{"formula": "LiMgN", "sg": "Pnma", "xc": "PBE+D3(BJ)", "calculated band gap [eV]": 2.32, "observed": "LiMgN (alloy, Fm-3m): band gap = 3.3 eV"}
{"formula": "InGa3SeS3", "sg": "P3m1", "case": "-0.8% biaxial strain in the (0001) plane", "xc": "PBE+D3(BJ)", "calculated band gap [eV]": 1.30}
{"formula": "NiCuAl", "sg": "P3m1", "case": "+2.4% biaxial strain in the (10-10) plane", "xc": "DFT (PBE)", "calculated band gap [eV]": 0.00}
{"formula": "InGaO3", "sg": "R3c", "case": "+4.5% uniaxial strain along [0001], other dimensions held", "xc": "DFT (PBEsol)", "calculated band gap [eV]": 1.39, "observed": "unstrained InGaO3 (β-Ga2O3 type, C2/m): band gap = 3.3 eV (approximate)"}
{"formula": "Ge4WZrO8", "sg": "P2/m", "xc": "LAK", "calculated band gap [eV]": 0.00}
{"formula": "LiBiTeO6", "sg": "Imma", "case": "+1.5% biaxial strain in the (001) plane", "xc": "r2SCAN meta-GGA", "calculated band gap [eV]": 0.63}
{"formula": "Mn3SnN", "sg": "R-3m", "case": "+2.4% biaxial strain in the (0001) plane", "xc": "HSE06 hybrid DFT", "calculated band gap [eV]": 0.00}
{"formula": "Ga4Al4N5P3", "sg": "Pm", "case": "-2.25% uniaxial strain along [001], other dimensions held", "xc": "PBE+D3(BJ)", "calculated band gap [eV]": 0.00}